| formula | space group | system | method | remark | CBM depth below vacuum [eV] | observed |
|---|---|---|---|---|---|---|
| wurtzite cadmium telluride | P6_3mc, hexagonal | (11-20) facet, 4.6 Å thick film | HSE06@PBE | - | 3.0 | CdTe (zinc blende, F-43m): electron affinity 4.28 eV (300 K) |
| rutile germanium dioxide | - | (110) facet, 12.5 Å thick film | HSE06@PBE | - | 6.2 | - |
| In3PAs2 | Imm2, orthorhombic | (100) facet, 8.5 Å thick film | DFT (PBE) | - | 3.9 | - |
| Sn2SeS3 | P-3m1, trigonal | 2D sheet, number of layers: 2 | DFT-LDA | - | 5.6 | - |
| Si3CGe2 | I-4m2, tetragonal | (100) facet, 3.6 Å thick film | DFT (PBE) | - | 4.3 | - |
| SnSiC2 | I-42d, tetragonal | (110) facet, 6.7 Å thick film | DFT (PBE) | - | 4.5 | - |
| LiCaP | P-62m, hexagonal | (10-10) facet, 12.0 Å thick film | DFT (PBEsol) | - | 1.9 | - |
| 2H-MoTe2 | P63/mmc | sheet, 1 layer | rev-vdW-DF2 | - | 4.0 | MoTe2 (P63/mmc): electron affinity 4.14 eV (film, 5.6 nm, UPS valence edge combined with the Tauc gap) |
| InGaP2 | P3m1, trigonal | (11-20) facet, 4.0 Å thick film | DFT (PBE) | - | 3.7 | - |
| InGa2P3 | P6_3mc, hexagonal | (10-10) facet, 10.2 Å thick film | HSE06@PBE | - | 3.6 | - |
| ZnHgTe2 | R3m | (11-20) surface, 4.5 Å film | PBEsol+D3(BJ) | - | 3.5 | - |
| MoSSe | - | 2D sheet | DFT (PBEsol) | doubtful | 4.3 | - |
| Mg3Zn2CdTe6 | P31m, trigonal | (10-10) facet, 13.4 Å thick film | DFT (PBEsol) | - | 3.6 | - |
| Ga3As2Sb | I-4m2, tetragonal | (100) facet, 4.2 Å thick film | BLYP | - | 3.5 | - |
| α-PbO2-type SnO2 | Pbcn | (001) surface, 10.6 Å film | r2SCAN meta-GGA | - | 6.7 | SnO2 (P42/mnm): electron affinity 4.3 eV |
| KC | Immm, orthorhombic | (100) facet, 11.7 Å thick film | PBE+D3 | - | 0.8 | - |
| MgO | P42/mnm | (100) surface, 8.3 Å film | DFT (PBE) | - | 2.4 | MgO (Fm-3m): electron affinity 0.85 eV |
| monoclinic indium germanate | - | (110) facet, 5.3 Å thick film | DFT (PBE) | - | 5.8 | - |
| Rb2ClI | P4/mmm, tetragonal | (110) facet, 14.6 Å thick film | r²SCAN+rVV10 | - | 1.2 | - |
| zirconium nitride chloride | R-3m, rhombohedral | 2D sheet, number of layers: 2 | DFT (PBEsol) | - | 4.8 | - |
| zinc blende cadmium sulfide | F-43m, cubic | (110) facet, 8.4 Å thick film | DFT-LDA | - | 4.8 | CdS (P63mc): electron affinity 4.5 eV (approximate value) |
| hafnium oxide | P4_2/nmc, tetragonal | (100) facet, 3.6 Å thick film | DFT (PBEsol) | - | 2.3 | HfO2 (phase not stated): electron affinity 2.5 eV |
| LaOBiSeS | - | 2D sheet | PBEsol+D3(BJ) | - | 4.4 | - |
| thallium gallium telluride | I4/mcm, tetragonal | (100) facet, 4.2 Å thick film | DFT (PBEsol) | - | 4.4 | - |